{"formula": "monoclinic In2GaYN4", "sg": "Pm, #6", "case": "+2% axial strain along [001] at fixed cross-section", "xc": "HSE06@PBE", "calculated Eg (direct) [eV]": 1.509}
{"formula": "trigonal TiSiC2", "sg": "P3m1, #156", "case": "12 GPa", "xc": "revPBE", "calculated Eg (direct) [eV]": 1.379}
{"formula": "SnCdGe2N4", "sg": "Cm", "case": "on the lattice of SnZnGe2N4", "xc": "r²SCAN", "calculated Eg (direct) [eV]": 0.939}
{"formula": "R-Nb2O5", "xc": "HSE06@PBE", "remark": "doubtful: the result may owe much to the strain of another method's geometry", "calculated Eg (direct) [eV]": 4.991, "measured": "Nb2O5 (orthorhombic T-phase, Pbam): band gap 3.42 eV (powder, UV-vis spectroscopy)"}
{"formula": "trigonal MgZn5O6", "sg": "P3m1, #156", "case": "+2% biaxial strain parallel to (0001), zero out-of-plane strain", "xc": "HSE06@PBE", "calculated Eg (direct) [eV]": 2.722}
{"formula": "rock-salt NaCl", "case": "in the AgCl lattice", "xc": "GW (G0W0 from PBEsol)", "calculated Eg (direct) [eV]": 8.402, "measured": "unstrained NaCl (cubic, Fm-3m): band gap 8.8 eV"}
{"formula": "monoclinic GaScO3", "sg": "C2/m, #12", "case": "in the GaAlO3 lattice", "xc": "r²SCAN", "calculated Eg (direct) [eV]": 4.919}
{"formula": "rhombohedral ordered Sn0.5Si2.5N4", "sg": "R-3m, #166", "xc": "HSE06@PBE", "calculated Eg (direct) [eV]": 3.807}
{"formula": "Cs6AuCuO2", "sg": "P-6m2", "xc": "PBE+D3", "calculated Eg (direct) [eV]": 1.535}
{"formula": "trigonal Mg2ZnO3", "sg": "P-3m1, #164", "case": "biaxially strained by +2% in the (0001) plane", "xc": "HSE06@PBE", "calculated Eg (direct) [eV]": 5.207}
{"formula": "orthorhombic BAl3As4", "sg": "Amm2, #38", "xc": "HSE06@PBE", "calculated Eg (direct) [eV]": 1.194}
{"formula": "rock-salt MgSe", "sg": "Fm-3m, #225", "xc": "LDA", "calculated Eg (direct) [eV]": 2.345, "measured": "MgSe (zinc blende, F-43m): band gap 4.05 eV (300 K)"}